Simulation summary

Rb2CuInCl6 (Cmc21), no spin by r²SCAN+rVV10 => mean atomic volume 25.6 Å^3/atom
GdThGe4 (P6/mmm) by r2SCAN => mean atomic volume 22.3 Å^3/atom
RbSi3As3 (C2/m, No. 12), spin polarisation off by r2SCAN => mean atomic volume 28.9 Å^3/atom
3R-tantalum(IV) selenide by r²SCAN+rVV10 => mean atomic volume 22.4 Å^3/atom [experiment: TaSe2 (P63/mmc): volume = 21.58 Å³/atom (diffraction)]
Sr6N3H2Br (P-3m1, No. 164) by r²SCANh => mean atomic volume 21.3 Å^3/atom
magnesium monosulfide (Cmcm, No. 63) by r2SCAN => mean atomic volume 18.6 Å^3/atom [experiment: MgS (Fm-3m): volume = 17.61 Å³/atom (diffraction)]
Ni7O8 (C2/m, No. 12) by r²SCAN+U => mean atomic volume 9.4 Å^3/atom
Ir4La3Si4 (Immm, No. 71) by PBE => mean atomic volume 19.8 Å^3/atom
TiNaH5 (P4/n, No. 85) by PBE => mean atomic volume 8.1 Å^3/atom
PaTlF6 (R-3, No. 148) by r2SCAN => mean atomic volume 17.2 Å^3/atom
CaIr2As2 (P3221) by r2SCAN => mean atomic volume 19.9 Å^3/atom
ZrMoRu2 (Fm-3m) by r2SCAN => mean atomic volume 16.0 Å^3/atom